Calculated properties

[PET-OMAD-S (machine-learned potential)] gamma-TiAl [P4/mmm]: frequency of the lowest Γ-point optical mode (negative values denote imaginary frequencies) = 267.9 cm^-1
[r2SCAN+rVV10] stannite-type CdCu2SnTe4, +1.5% uniaxial strain along [100]: volume = 29.8 A^3/atom
[r2SCAN+D3(BJ)-ATM] Rb2Sb2STe3 [P1]: average high-frequency dielectric constant = 6.390, long-wavelength refractive index n_∞ averaged over polarisation directions = 2.528
[HSE06 hybrid DFT] As2Sn2TiZr [P4mm]: calculated energy band gap = 0.00 eV
[DFT (PBEsol)] AsBiSb2Sc4 [P2/m], -3.6% biaxial strain in the (001) plane (remark: without LO-TO splitting): highest Γ-point phonon frequency = 269 cm^-1
[r2SCAN meta-GGA] In7P6Sb [R3m], +1.5% shear strain between [1-100] and [11-20]: mean nearest-neighbor separation = 2.572 Å, min. P–1NN distance = 2.541 Å, longest P bond length in the first coordination shell = 2.587 Å
[DFT-LDA] Ga2AlBAs4 [P3m1]: formation energy per atom = -0.11 eV per atom
[HSEsol] Ba2NiO6Te [Fm-3m] (remark: not the ground state): calculated energy band gap = 3.54 eV
[r2SCAN+D3(BJ)] AsBr3Mg3 [Pm] (remark: doubtful: it includes the strain energy of another functional's geometry): formation energy per atom = -1.37 eV per atom
[DFT (PBEsol)] AlMo [P63/mmc] (remark: without LO-TO splitting): highest Γ-point phonon frequency = 376 cm^-1
[r2SCAN meta-GGA] OSc2 [I41/amd]: ρ(300 K) = 53.3 micro-ohm cm
[r2SCAN meta-GGA] Cu3Sn [P63/mmc], +1.5% shear strain between [1-100] and [11-20]: mean nearest-neighbor separation = 2.607 Å, min. Sn–1NN distance = 2.719 Å, longest Sn bond length in the first coordination shell = 2.788 Å
[PET-OMat-S (machine-learned potential)] CaAsH [P21/m]: volume = 19.2 A^3/atom
[DFT (PBEsol)] B2BrClO6Sr4 [P3m1]: direction-averaged hole mass m_h (harmonic mean) = 1.400 m0, Voigt–Reuss–Hill shear modulus = 28.86 GPa, VRH Young's modulus = 74.14 GPa, elastic stiffness c11 = 129.9 GPa, elastic stiffness c12 = 46.33 GPa
[DFT-LDA] Co4N [Pm-3m], +2.4% biaxial strain in the (001) plane: mean density of states in a window of roughly ±0.2 eV centred on E_F = 1.461 states/eV per atom, spin polarization near the Fermi level = -75.67 %, highest spin magnetic moment among all atomic sites = 1.864 μ_B; vs observed: Co4N (Pm-3m): ordered moment = 1.43 μB (film, for Co, 300 K, XMCD)
[DFT (PBEsol)] Mn3Nb2V [P4/mmm]: mean density of states in a window of roughly ±0.2 eV centred on E_F = 0.370 states/eV per atom, Voigt–Reuss–Hill shear modulus = 99.87 GPa, VRH Young's modulus = 263.7 GPa, elastic stiffness c11 = 467.3 GPa, elastic stiffness c12 = 125.4 GPa, elastic stiffness c13 = 137.5 GPa